Simulation summary

K2AgVSe4 in Fddd by r2SCAN+rVV10 -> computed band gap 0.81 eV
triclinic BGGSe in P1 by an optimally tuned hybrid with spin-orbit coupling -> computed band gap 3.13 eV [lab value: BaGa2GeSe6 (trigonal, R3): band gap 2.22 eV]
LiMnPd2O4 in Cccm by HSE06 hybrid DFT -> computed band gap 2.92 eV
tetragonal cesium sodium iridium oxide (Cs2NaIrO4) in I4/mmm by r2SCAN meta-GGA -> computed band gap 0.56 eV
trigonal bismuth telluride in P-3m1 by DFT (PBE) -> computed band gap 0.72 eV [lab value: Bi2Te3 (rhombohedral tetradymite, R-3m): band gap 0.17 eV]
rhombohedral BiFeO3 in R3c by HSE06 hybrid DFT -> computed band gap 3.41 eV
tetragonal potassium copper selenide (KCuSe) in P4/nmm by HSE06 hybrid DFT -> computed band gap 1.43 eV
chalcopyrite silver indium telluride by HSE06 hybrid DFT -> computed band gap 0.99 eV [lab value: band gap 1.0 eV]
cubic cesium hexafluorohafnate in Fm-3m by HSE06 hybrid DFT -> computed band gap 9.50 eV
orthorhombic intermetallic Eu2Al3Sn3 in Pmmm by r2SCAN meta-GGA -> computed band gap 0.00 eV
monoclinic Cs2Na(BF4)F2 in Pc by r2SCAN meta-GGA -> computed band gap 6.78 eV
monoclinic magnesium tantalum tungsten nitride (Mg2TaWN5) in Cm by HSE06 hybrid DFT -> computed band gap 1.78 eV
rhombohedral intermetallic Y2TiAl3 in R-3m by r2SCAN meta-GGA -> computed band gap 0.00 eV
triclinic Mn9O8Cl2 in P1 by r2SCAN meta-GGA -> computed band gap 0.65 eV
rhombohedral lithium aluminum boride (LiAl2B6) in R-3m by DFT (PBE) -> computed band gap 0.00 eV
orthorhombic lead tungstate in Cmc21 by HSE06 hybrid DFT -> computed band gap 2.74 eV [lab value: PbWO4 (scheelite, I41/a): band gap 3.9 eV]
tetragonal BaRhSbF in P4/nmm, spin-unpolarized by r2SCAN meta-GGA -> computed band gap 0.00 eV
hexagonal strontium platinum iodide (Sr3PtI4) in P63/m by r2SCAN+rVV10 -> computed band gap 0.10 eV
orthorhombic lithium gold selenide (LiAuSe) in Fddd by HSE06 hybrid DFT -> computed band gap 2.25 eV
Na3SbS4 in I-43m by HSE06 hybrid DFT -> computed band gap 3.10 eV
CuScP2Se6 in P-31c by HSE06 hybrid DFT -> computed band gap 1.78 eV
hexagonal lutetium zinc gallium oxide (LuZn2GaO5) in P63/mmc by HSE06 hybrid DFT -> computed band gap 3.72 eV
orthorhombic silver tantalum sulfide (AgTaS3) in Pmn21 by HSE06 hybrid DFT -> computed band gap 0.49 eV
rhombohedral thallium lanthanum selenide (TlLaSe2) in R-3m by HSE06 hybrid DFT -> computed band gap 1.69 eV
rhombohedral barium zirconium borate in R-3m by r2SCANh -> computed band gap 5.43 eV
orthorhombic TaSbO4F2 in Ima2 by r2SCAN meta-GGA -> computed band gap 3.56 eV
cubic cesium rubidium chloride (CsRb3Cl4) in Im-3m by evGW0 -> computed band gap 8.60 eV
tetragonal KWSbO6 in P4/nmm by HSE06 hybrid DFT -> computed band gap 3.95 eV
LiCuF4 in P21/c by HSE06 hybrid DFT -> computed band gap 3.30 eV
orthorhombic LiPr2S2F3 in Immm by HSE06 hybrid DFT (remark: 4f levels left out) -> computed band gap 2.20 eV
rhombohedral lead lutetium niobium oxide (Pb2LuNbO6) in R3 by HSE06 hybrid DFT -> computed band gap 4.10 eV
orthorhombic mercuric chloride in Pnma by HSE06 hybrid DFT -> computed band gap 4.11 eV [lab value: optical gap 4.45 eV (300 K, optical absorption edge)]